First-principles data

When Al3 Ce1 Pd2 (space group P6/mmm) is calculated with r2SCAN meta-GGA, the formation energy per atom is -0.86 eV per atom. We ran r2SCAN meta-GGA on U3P2S (space group P-3m1) and found that its calculated density is 9.82 g/cm3, its formation energy with respect to competing phases is 5 meV/atom, its cohesive energy per atom is 5.85 eV per atom and its density of states at the Fermi level is 0.47 per eV per atom. When Cl2 Ni3 O10 Se4 (space group C2/m) is calculated with Meep, on r²SCAN+U with the gap of HSE06, the wire-grid ER (193 nm) is 29.1 dB and the WGP transmittance T at λ = 193 nm is 28 %. When Mg3ZnSe4 (space group P-43m) is calculated with Boltzmann equation in r²SCAN, the κ_ph anisotropy ratio (max/min, 300 K, r2SCAN-BTE) is 1.00, the lattice contribution to the thermal conductivity along the least conducting axis at 300 K, calculated by solving the BTE with the r²SCAN functional is 16.23 W/(m K), the mean phonon Γ/ω (r2SCAN, 300 K) is 0.8 % and the average lattice thermal conductivity at 300 K from the Boltzmann transport equation with r2SCAN is 16.23 W/(m K). We ran r2SCAN meta-GGA on half-Heusler TiPtSn (100) and found that its γ_surf is 1.95 J/m². We ran r²SCAN+rVV10 on Nd1 Te4 Tl1 (space group P4/nbm) and found that its mean atomic volume is 34.1 Å3/atom. When ordered Mg0.2Zn0.8O (space group C2/m) (element: O) is calculated with harmonic phonons in HSE06 (as a correction to r²SCAN's), the lowest HSE06 optical phonon frequency at Γ (negative if imaginary) is 128 cm-1, the highest zone-centre mode wavenumber from HSE06 neglecting LO/TO splitting is 540 cm-1, the HSE06-calculated lowest vibrational frequency among modes that double the unit cell (negative for an unstable mode) is 85 cm-1, the largest imaginary phonon frequency (HSE06, given as negative, 0 if none) is 0 cm-1, the highest HSE06 phonon frequency is 597 cm-1 and the average phonon frequency (HSE06) is 297 cm-1. When ilmenite magnesium metastannate is calculated with r2SCAN meta-GGA, the calculated density is 5.62 g/cm3, the formation energy with respect to competing phases is 9 meV/atom and the cohesive energy per atom is 5.01 eV per atom. When C1 Ni2 Ta4 (space group Fd-3m) is calculated with r²SCAN, for the best-conducting or the mean polarisation (remark: above a zero of ε1 at 0.73 eV that is too damped to count), the lowest plasmon energy (best-conducting or mean polarization) is 21.34 eV. When Fe1 V3 (space group Pm-3n) is calculated with r2SCAN meta-GGA, the mean atomic volume is 12.5 Å3/atom. When Bi1 In2 O5 (space group C2/c) is calculated with r2SCAN meta-GGA, the mean atomic volume is 14.1 Å3/atom. We ran r²SCAN+rVV10 on chalcopyrite BeSiAs2 and found that its highest principal lattice thermal conductivity (LTC) at 300 K from an r2SCAN phonon BTE calculation is 129.43 W/(m K). When the (100) surface of Pr3Mg7In4 (space group C2/m) is calculated with r²SCAN+rVV10, the γ_surf is 1.11 J/m². We ran r2SCAN meta-GGA on O6 Sn3 W1 (space group P1) and found that its ε_∞ (r2SCAN) is 7.13. We ran r²SCAN+rVV10 on sulvanite-type copper vanadium telluride and found that its mean atomic volume is 25.0 Å3/atom. When ordered ZnSe0.8S0.2 (space group I-4) (temperature: 900, bands: hse06, carriers: holes, doping: 19) is calculated with r²SCAN's bands fitted to HSE06's (with spin-orbit coupling), the band gap used in the calculation (HSE06 with spin-orbit coupling) is 2.38 eV. When SrZnO2 (strontium zincate) (space group Pnma) is calculated with r2SCAN meta-GGA, the ε_∞ (r2SCAN) is 3.89. We ran r²SCAN+rVV10 on Cu1 In12 Li6 (space group R-3) and found that its net magnetic moment μ is 0.00 μ_B/atom. We ran isotropic Eliashberg theory in r²SCAN on Hg1 La4 Te3 (space group Pm-3m) and found that its isotropic Eliashberg T_c is 0.0 K. We ran HSE06, with a core hole and no reference on Hf2 O6 Ti1 (space group Pbcn) (element: O) and found that its average O 1s binding energy (HSE06, core hole) is 526.26 eV. We ran r²SCAN with the gap of G0W0@r²SCAN, with independent particles on cubic perovskite barium tin oxide (gap: G0W0, wavelength: 248, period: 100, width: 30, height: 150) and found that its film RI at 248 nm is 2.11 and its k_film(248 nm) is 0.18. We ran Boltzmann equation in PET-MAD, on a structure that the potential relaxed and DFT didn't on Ga1 Ge1 O3 (space group P-31m) (temperature: 300) and found that its coherence fraction κ_C/κ_L at 300 K (MLIP, BTE) is 1.72 %, its fractional four-phonon scattering rate Γ_4/Γ_tot of heat-carrying phonons at 300 K from the Boltzmann transport equation (BTE) using an ML interatomic potential is 3.8 %, its mean free path above which phonons carry half of the heat at 300 K (Boltzmann transport, machine-learned potential) is 124.2 nm, its BTE-calculated a-axis lattice thermal conductivity κ_L at T = 300 K using a machine learning potential (MLP) is 25.92 W/(m K), its MLIP-BTE κ_l ∥ b at 300 K is 25.92 W/(m K) and its c-axis lattice thermal conductivity at 300 K from the Boltzmann transport equation with a machine-learned potential is 15.34 W/(m K). When AuAlS2 (space group R-3m) is calculated with a photodiode's simulation (drift-diffusion, with HSE06's gap and AMSET on r²SCAN's bands), the photodiode 3 dB bandwidth is 11.96 GHz, the η × f_3dB is 11.96 GHz, the photodiode saturation current density is 563.8 A/cm² and the QE (λ = 355 nm) is 100 %. We ran r²SCAN+rVV10 on Ho3TlS (space group Pnma) and found that its calculated density is 9.68 g/cm3, its formation energy with respect to competing phases is 6 meV/atom and its density of states at the Fermi level is 0.48 per eV per atom. We ran HSE06 hybrid DFT on Ca2 Fe1 Li1 N2 (space group P42/mnm) and found that its MFP below which phonons contribute 50% of κ_lat at 300 K (HSE06, BTE) is 22.9 nm and its HSE06-BTE ratio of four-phonon to total scattering for heat-conducting modes at T = 300 K is 8.2 %. We ran Boltzmann equation in PET-OMat, on a structure that the potential relaxed and DFT didn't on Li1 Ni2 O4 (space group Imma) (temperature: 300) and found that its MLIP-predicted mean relative line width of the phonon modes at 300 K from the Peierls-Boltzmann equation is 1.00 %, its coherence fraction κ_C/κ_L at 300 K (MLIP, BTE) is 2.64 %, its fractional four-phonon scattering rate Γ_4/Γ_tot of heat-carrying phonons at 300 K from the Boltzmann transport equation (BTE) using an ML interatomic potential is 2.5 % and its mean free path above which phonons carry half of the heat at 300 K (Boltzmann transport, machine-learned potential) is 54.6 nm. When C14 VBe2 (space group P63/mmc) is calculated with r2SCAN meta-GGA, the shear modulus G is 135 GPa and the elastic modulus is 314 GPa. When A15 W3Si (space group Pm-3n) is calculated with r2SCAN meta-GGA, the shear modulus G is 154 GPa and the elastic modulus is 394 GPa. When ordered ZnTe0.75S0.25 (space group Pmn21) is calculated with HSEsol, the formation energy per atom is -0.65 eV per atom. We ran r2SCAN meta-GGA on A15 Mo3Sn and found that its incompressibility is 230 GPa. When Ag2Te3 (space group Fdd2) is calculated with r²SCAN+rVV10, the photon-energy span of the hyperbolic band is 0.00 eV, the C* value in CIELAB colour space is 3, the perceptual lightness L* is 77, the a* is 1, the b* is 3 and the minimum plasma energy over polarizations is 1.94 eV. When B2 Fe2 K2 O7 (space group P321) is calculated with r²SCAN+U, the mean atomic volume is 14.7 Å3/atom. Experimentally, it has a volume of 14.46 Å³/atom (93 K, diffraction).